Simulation summary

| crystal | space group | case | functional | remark | result | measured |
|---|---|---|---|---|---|---|
| GeSiSn | #44 | - | PBE | - | N(E) within ~0.2 eV of E_F 0.076 states/eV per atom | - |
| hexagonal TeZn | #186 | - | revPBE+D3 | - | calculated energy band gap 1.45 eV | TeZn (P63mc): band gap = 2.3 eV (nanostructure, micro-photoluminescence of single nanowires at room temperature) |
| Br4CsI2NaPd | #119 | at p = 3 GPa | r²SCAN | - | lattice parameter a 8.017 angstrom; cell length c 8.579 angstrom; mass per unit volume 5.033 g/cc; mean nearest-neighbour distance 2.784 angstrom; smallest first-neighbour distance of sodium 3.576 angstrom; maximum first-shell Na–neighbour separation r_max 3.576 angstrom | - |
| AgAu2Cu | #225 | - | EAM (force field) | without LO-TO splitting | ω_max(Γ) 153 cm⁻¹ | - |
| HgZnS2 | P3m1 | - | PBEsol | - | directionally averaged hole effective mass (harmonic mean) 0.172 m_e; polycrystalline shear modulus in the Voigt-Reuss-Hill approximation 22.43 GPa; E_Hill 60.47 GPa; elastic stiffness constant C11 91.08 GPa; elastic stiffness constant C12 50.50 GPa | - |
| CuSbS2 | R-3m | - | PET-OMat-S (machine-learned potential) | - | bulk elastic modulus 73 GPa | CuSbS2 (Pnma): bulk modulus = 49 GPa (single crystal, synchrotron single-crystal XRD in neon) |
| GaTi3 | #139 | - | PBE | doubtful: it includes the strain energy of another functional's geometry | energy relative to the P63/mmc phase 11.71 meV atom⁻¹ | - |
| S2Ti | #164 | (0001) plane strained biaxially by -2.4% | LDA | - | average volume per atom 16.6 Å^3/atom | unstrained S2Ti (P-3m1): volume = 19.14 Å³/atom (diffraction) |
| HfTe2 | - | sheet | r²SCAN | doubtful | work function Φ 4.75 eV | - |
| Co2IrSi6 | #71 | - | PBE | - | average volume per atom 13.7 Å^3/atom | - |
| CuCrTiS4 | Imma | +0.5% biaxial strain in the (100) plane | r²SCAN | - | lattice parameter a 6.948 angstrom; lattice parameter b 7.127 angstrom; cell length c 9.960 angstrom; mass per unit volume 3.928 g/cc; mean nearest-neighbour distance 2.309 angstrom; smallest first-neighbour distance of copper 2.260 angstrom | unstrained CuCrTiS4 (spinel, Fd-3m): density = 3.93 g/cm³ (X-ray density) |
| AlGa2N4Sc | #156 | - | PET-OMAD-S (machine-learned potential) | - | elastic stiffness constant C44 64.16 GPa; Poisson's ratio (Voigt–Reuss–Hill average) 0.303; v_L (polycrystal) 7.679 km/s; transverse wave speed c_T in a polycrystalline solid 4.085 km/s; θ_D from the mean sound velocity 596.3 K | - |
| hexagonal WSi2 | P6222 | -1% biaxial strain in the (11-20) plane | PET-MAD-S 1.6 (machine-learned potential) | - | strain energy per atom 4.438 meV atom⁻¹; mean in-plane normal stress in the tension-positive convention -5.295 GPa | - |
| AsP2Sb | #1 | shear strain of +4.5% between the [010] and [100] directions | PBE+D3(BJ) | - | mean nearest-neighbour distance 2.421 angstrom; smallest first-neighbour distance of antimony 2.564 angstrom; maximum first-shell Sb–neighbour separation r_max 2.605 angstrom | - |
| tetragonal OSZr | #129 | uniaxial strain ε = +2% along [110] | PBEsol | - | minimum optical phonon frequency ω_min at the Γ point (imaginary modes negative) 164.9 cm⁻¹ | - |
| ordered Cd0.5Zn0.5S | #160 | -1.5% biaxial strain parallel to (10-10), zero out-of-plane strain | PBE | - | calculated direct band gap 1.467 eV | - |